DFT results

compound  space group  case  observed  method  magnetization M [μB/atom]
Fe9CoPtPd  Pm  -  -  MS2  2.28
CrSi  P63/mmc  spins alternating (0001) planes  -  GGA-PBEsol  0.00
Fe2Pt3Ni3  P4mm  -  -  GGA-PBEsol  1.15
NiPt  R-3m  at 1.5 GPa  Ni0.5Pt0.5 (alloy, Fm-3m) at ambient pressure: saturation moment per atom 0.22 μB (average moment per atom)  optB88-vdW  0.49
GdZnPO  R-3m  -  -  GGA-PBEsol  1.75
HfWTi2O8  Imm2  uniaxially strained by -1.6% along [010]  -  r²SCAN  0.17
AuCuFe2Bi2  P-4m2  -  -  GGA-PBE  0.81
MnFe2CoNi2  P2/m  -  -  GGA-PBE  1.96
Fe2CoNi  P4/mmm  +0.5% uniaxial strain along [001]  -  DFT-LDA  1.90
Co3Sn2  R-3m  (0001) plane strained biaxially by +3%  -  GGA-PBE  0.28
Nd2Se3  P-3m1  -  -  GGA-PBEsol  1.20
MnFeCo3Ni3  P-4m2  (001) plane strained biaxially by -2%  -  GGA-PBEsol  1.39
VTaO4  Cmc21  under 5 GPa  -  LDA+U  0.33
FeCo3  Pmmm  -  -  DFT-LDA  1.84
Gd3WB6Si  Cmcm  -  -  PBE+U  1.96
Sr6Mn3SnO14  Amm2  -  -  PBE+U  0.40
NaFeO2  C2/m  (001) plane strained biaxially by +1%  unstrained NaFeO2 (R-3m): saturation moment per atom 1.25 μB (in a saturating field, pulsed-field magnetization to 25 T)  PBE+U  0.00
NbWV2S8  P-6m2  spins antiparallel between neighbouring (0001) planes  -  rSCAN  0.00
alpha-CsCrCl3  P63/mmc  ferromagnetic  -  DFT-LDA  0.80
Li8MgMn3Ir4  P-42m  -  -  GGA-PBE  0.21
VCo2Ni13Ga4  P4/mmm  -  -  GGA-PBE  0.22
MoReTe4  P-6m2  under 1.5 GPa  -  GGA-PBEsol  0.00
NaHgVO4  Cmcm  -  -  r²SCAN  0.00
CrTiCN  Cm  -0.75% biaxial strain in the (001) plane  -  DFT-LDA  0.00